2H-SnS2 (P-3m1) by BEEF-vdW => calculated max. energy gap near EF 1.609 eV, calculated energy gap between occupied and unoccupied states 1.609 eV [experimental value: band gap 2.28 eV (single crystal, 300 K, indirect, XPS and IPES)]
Y2C3N6 (C2/m), As substituting for N (site 2 of 3), 16.7% As by DFT (LDA) => calculated max. energy gap near EF 1.175 eV, calculated energy gap between occupied and unoccupied states 1.175 eV
AgNCO (Cmcm), Zn substituting for Ag, 8.33% Zn by rVV10 => calculated max. energy gap near EF 1.374 eV, calculated energy gap between occupied and unoccupied states 0.000 eV [experimental value: undoped AgNCO (Cmcm): optical gap 4.0 eV (optical)]
K2PtCl6-type potassium hexahydridosilicate, F_{H} defect, substituted fraction x = 1/24 by DFT-PBEsol => calculated max. energy gap near EF 2.017 eV, calculated energy gap between occupied and unoccupied states 2.017 eV
gold(III) phosphate (C2/c) by DFT-HSE06 => calculated max. energy gap near EF 3.611 eV, calculated energy gap between occupied and unoccupied states 3.611 eV
Si2CN4 (Aea2) by MN15-L => calculated max. energy gap near EF 3.405 eV, calculated energy gap between occupied and unoccupied states 3.405 eV
GeSi5C5Sn (P2) by SCAN => calculated max. energy gap near EF 0.263 eV, calculated energy gap between occupied and unoccupied states 0.263 eV
Tl2ZnSiTe4 (I-42m), V_{Te}^0 defect, supercell of 32 atoms by DFT-HSE06 => calculated max. energy gap near EF 0.953 eV, calculated energy gap between occupied and unoccupied states 0.953 eV
Cd4S2SeTe (Amm2), S_{Te}^0 defect, supercell of 32 atoms by DFT-r2SCAN => calculated max. energy gap near EF 0.821 eV, calculated energy gap between occupied and unoccupied states 0.821 eV
2H-tungsten(IV) sulfide (P63/mmc) by DD-r2SCANH => calculated max. energy gap near EF 1.577 eV, calculated energy gap between occupied and unoccupied states 1.577 eV [experimental value: band gap 1.35 eV (layer-type)]
Mg3Cd3S5Se (Pm), Cd_{Mg}^0 defect (site 2 of 3), supercell of 24 atoms by PBEsol+D3(BJ) => calculated max. energy gap near EF 1.352 eV, calculated energy gap between occupied and unoccupied states 1.352 eV
Pb5SnS4Se2 (Pm) by DD-PBE0 => calculated max. energy gap near EF 0.532 eV, calculated energy gap between occupied and unoccupied states 0.532 eV